formula & space group & experimental value & method & result \\
\hline
wurtzite-derived zinc antimony nitride & Cmc2$_1$ & - & Boltzmann equation in r2SCAN & r2SCAN BTE coherent share of κ$_{lat}$ at 300 K 0.56 %; ratio of maximum to minimum directional lattice thermal conductivity at 300 K from the Boltzmann transport equation with the r2SCAN functional 1.36; lattice thermal conductivity along the least conductive direction at 300 K (BTE, r2SCAN) 31.20 W/m-K; r2SCAN BTE mode-averaged phonon linewidth normalized by frequency at 300 K 0.78 %; directionally averaged lattice contribution to the thermal conductivity at 300 K (DFT, r2SCAN) 36.6 W/m-K \\
rhombohedral La$_4$Ti$_3$O$_{12}$ & R-3 & - & Boltzmann equation in r2SCAN & r2SCAN BTE coherent share of κ$_{lat}$ at 300 K 23.44 %; ratio of maximum to minimum directional lattice thermal conductivity at 300 K from the Boltzmann transport equation with the r2SCAN functional 1.09; κ$_{lat}$ along the lowest-conductivity axis (T = 300 K, r²SCAN) 2.65 W/m-K; r2SCAN BTE mode-averaged phonon linewidth normalized by frequency at 300 K 3.28 %; r2SCAN BTE lattice thermal conductivity at 300 K, averaged over x, y and z 2.80 W/m-K \\
monoclinic Cd$_2$Sn$_2$AsP$_3$ & C2 & - & Boltzmann equation in r2SCAN+rVV10 & r2SCAN BTE coherent share of κ$_{lat}$ at 300 K 0.43 %; κ$_L$,max/κ$_L$,min (r2SCAN+vdW, 300 K) 1.14; lowest directional κ$_L$ at 300 K (r2SCAN+vdW) 11.18 W/m-K; mean relative phonon linewidth at 300 K (dispersion-corrected r2SCAN) 0.9 %; r2SCAN BTE lattice thermal conductivity at 300 K, averaged over x, y and z 11.94 W/m-K \\
zircon-type yttrium orthovanadate & - & thermal conductivity = 8.9 W/(m K) (in the basal plane, 295 K, quasi-one-dimensional flash method) & Boltzmann equation in r2SCAN & r2SCAN BTE coherent share of κ$_{lat}$ at 300 K 5.04 %; ratio of maximum to minimum directional lattice thermal conductivity at 300 K from the Boltzmann transport equation with the r2SCAN functional 1.41; lattice thermal conductivity along the least conductive direction at 300 K (BTE, r2SCAN) 8.04 W/m-K; r2SCAN BTE mode-averaged phonon linewidth normalized by frequency at 300 K 1.89 %; directionally averaged lattice contribution to the thermal conductivity at 300 K (DFT, r2SCAN) 9.13 W/m-K \\
Y2CuGe4O12 & P-1 & - & Boltzmann equation in r2SCAN & r2SCAN BTE coherent share of κ$_{lat}$ at 300 K 11.17 %; r2SCAN BTE mode-averaged phonon linewidth normalized by frequency at 300 K 2.13 % \\
orthorhombic CsLuCdTe$_3$ & Cmcm & - & Boltzmann equation in r2SCAN & r2SCAN BTE coherent share of κ$_{lat}$ at 300 K 7.90 %; ratio of maximum to minimum directional lattice thermal conductivity at 300 K from the Boltzmann transport equation with the r2SCAN functional 4.06; lattice thermal conductivity along the least conductive direction at 300 K (BTE, r2SCAN) 0.33 W/m-K; r2SCAN BTE mode-averaged phonon linewidth normalized by frequency at 300 K 2.55 %; directionally averaged lattice contribution to the thermal conductivity at 300 K (DFT, r2SCAN) 0.80 W/m-K \\
trigonal Cd$_2$SeS & P3m1 & - & Boltzmann equation in r2SCAN+rVV10 & r2SCAN BTE coherent share of κ$_{lat}$ at 300 K 0.91 %; ratio of maximum to minimum directional lattice thermal conductivity at 300 K from the Boltzmann transport equation with the r2SCAN functional 1.07; lattice thermal conductivity along the least conductive direction at 300 K (BTE, r2SCAN) 6.13 W/m-K; r2SCAN BTE mode-averaged phonon linewidth normalized by frequency at 300 K 1.91 %; r2SCAN BTE lattice thermal conductivity at 300 K, averaged over x, y and z 6.40 W/m-K \\
orthorhombic Sn(PO$_4$)F & Pnma & - & Boltzmann equation in r2SCAN & r2SCAN BTE coherent share of κ$_{lat}$ at 300 K 10.00 %; r2SCAN BTE mode-averaged phonon linewidth normalized by frequency at 300 K 3.60 %; directionally averaged lattice contribution to the thermal conductivity at 300 K (DFT, r2SCAN) 3.97 W/m-K \\